DFT results

[PBEsol] NaNbSe3 in R3c: crystal density = 4.878 g/cm3, average nearest-neighbor distance = 2.518 angstrom, lattice parameter along the a axis = 6.947 angstrom, lattice constant c = 17.24 angstrom, ⟨dNN⟩ (Se site, 2-fold coordination) = 2.573 angstrom
[HSE06] ordered W0.5Mo0.5S2, ultrathin sheet, isotropic in-plane strain of +1%: E_vac − E_VBM = 6.30 eV
[RPBE] Co3GaN in Pm-3m: formation energy = -0.10 eV/atom
[LDA] SrPbHfTiO6 in I-4: formation energy = -3.25 eV/atom
[PBEsol] Pb2HfZrO6 in P4/mmm, at 3 GPa: atomic volume = 13.8 A^3/atom
[PET-OMat-S (machine-learned potential)] CoMoSi4 in Cmmm (remark: without LO-TO splitting): highest phonon wavenumber at q = 0 (without LO–TO splitting) = 404 cm-1
[LDA] ScHf2Nb in Pmm2, biaxially strained by -1% in the (001) plane: computed bandgap energy = 0.00 eV
[PBE] fcc Al: bulk elastic modulus = 79 GPa; vs expt.: bulk modulus 75.5 GPa (293 K, 99.99% purity)
[LDA] Cu3F2Br4 in I4/mmm: density of states within about 0.2 eV of the Fermi energy = 0.543 states/eV per atom
[EAM (force field)] Mo6PtAl in Pm-3, [110] axis strained uniaxially by +1.5%: atomic volume = 16.3 A^3/atom
[PBEsol] CrNbCN in R3m: density of states within about 0.2 eV of the Fermi energy = 0.408 states/eV per atom, mean Fermi velocity ⟨vF⟩ = 3.415 10⁵ m/s, spin polarization ratio near the Fermi energy = 9.61 %, largest on-site spin moment = 1.933 μB, unscreened plasma energy averaged over polarisation directions = 4.524 eV, bare in-plane plasma frequency ωp,ab = 4.946 eV
[LDA] ordered Cd0.5Zn0.5Sn2O5 in Amm2: atomic volume = 13.2 A^3/atom
[AM05] Ge2SiN4 in Cc, applied [010]–[001] shear of +3.38%: computed Eg^dir = 2.769 eV
[revPBE] γ-TiH in P42/mmc: computed bandgap energy = 0.00 eV
[PET-MAD-S 1.6 (machine-learned potential)] Lu2YSc3O9 in P3m1, biaxially strained by -3% in the (0001) plane: strain energy = 22.38 meV atom⁻¹, average in-plane stress (tensile positive) = -10.26 GPa
[PET-MAD-S 1.6 (machine-learned potential)] ordered AgCl0.5Br0.5 in Imma, +3.6% biaxial strain in (001), no Poisson relaxation: strain energy = 15.39 meV atom⁻¹, average in-plane stress (tensile positive) = 2.815 GPa
[r2SCAN] cubic BaZrO3, at 4 gigapascals: longitudinal wave speed cL in a polycrystal = 7.143 km/s, polycrystalline shear wave velocity = 4.103 km/s, θD from elastic constants = 556.0 K; vs expt.: BaZrO3 (Pm-3m) at ambient pressure: Debye temperature 544 K (from elastic constants, ultrasonic pulse echo)
[PBEsol] HfGeO4 in Cmmm, -2.4% biaxial strain in (010), no Poisson relaxation: average nearest-neighbor distance = 1.893 angstrom, minimum first-shell coordination distance d_min of Ge = 1.832 angstrom, longest Ge–X distance (X = first-shell neighbor) = 1.931 angstrom
[BLYP] Sn3Ge3N8 in Pm, +0.75% biaxial strain in the (001) plane (remark: doubtful): hole conductivity effective mass (directional harmonic mean) = 2.845 m_0
[HSE06@PBE] ordered Mg0.25Cd0.75Te in P3m1: computed bandgap energy = 1.62 eV
[PBEsol] Cu2O in Pn-3m: elastic constant C44 = 4.09 GPa, ν (Hill average) = 0.479, longitudinal wave speed cL in a polycrystal = 4.682 km/s, θD from elastic constants = 137.7 K; vs expt.: C44 10.9 GPa (4 K, ultrasonic pulse echo), Poisson's ratio 0.454 (single crystal, ultrasonic), longitudinal speed of sound 4.5 km/s (single crystal), Debye temperature 188 K
[PBE] Ba3ZnP2O in P4/mmm: computed Eg^dir = 0.603 eV
[LDA] R-Nb2O5 in C2/m, +1% biaxial strain in the (001) plane: strain energy = 3.765 meV atom⁻¹, average in-plane stress (tensile positive) = 4.447 GPa
[revPBE] FeGeSi in Fmmm, biaxially strained by +3% in the (001) plane: density of states within about 0.4 eV of the Fermi energy = 0.462 states/eV per atom, largest on-site spin moment = 1.186 μB